DFT results

Within MACE-MPA-0 (machine-learned potential), trigonal NbZrGeO6 (P3m1, No. 156) is found to have a lowest optical phonon at the zone centre (negative if imaginary) of -25.06 cm⁻¹. Within PET-OMAD-S (machine-learned potential), orthorhombic MgCO3 (Pnma, No. 62) is found to have a volume of 10 Å³/atom. In experiments on MgCO3 (R-3c), the volume is 9.32 Å³/atom (diffraction). A two-dimensional structure of ordered Mo0.25W0.75Se2 (biaxially strained in plane by +1%) was studied in GFN1-xTB (tight binding), where its energy relative to the unstrained cell equals 2.210 meV/atom and its mean in-plane stress, positive in tension equals 1.106 N/m. Within r²SCAN, orthorhombic Pb3SnTi2O9 (Cmmm, No. 65) is found to have a density of 8.534 g/cm³, a mean distance to the nearest neighbour of 2.100 Å, a lattice constant a of 5.642 Å, a lattice constant b of 16.91 Å, a lattice constant c of 3.997 Å and a mean distance from the Sn site to its 6 nearest neighbours of 2.038 Å. Within PBE0@PBE, Ga2AlN3 (P3m1) (P3m1 order with 17% unlike pairs) is found to have a theoretical smallest direct gap of 4.342 eV. In the lab, Ga2AlN3 (alloy, P63mc) shows a band gap of 4.09 eV (film, photoluminescence peak). Within GGA-PBE, orthorhombic ZrCoH3 (Cmcm, No. 63) (+3% (001) biaxial strain, out-of-plane dimension fixed) is found to have a mean distance to the nearest neighbour of 1.774 Å, a shortest distance from Zr to its first shell of neighbours of 2.182 Å and a longest distance from Zr to its first shell of neighbours of 2.245 Å. trigonal ordered Cd0.375Zn0.625S (P3m1, No. 156) was studied in PET-MAD-S 1.6 (machine-learned potential), where its bulk modulus equals 67 GPa. FePt2Pd (P4/mmm) was studied in r²SCAN (remark: not the ground state), where its net magnetic moment equals 1.2 μB/atom.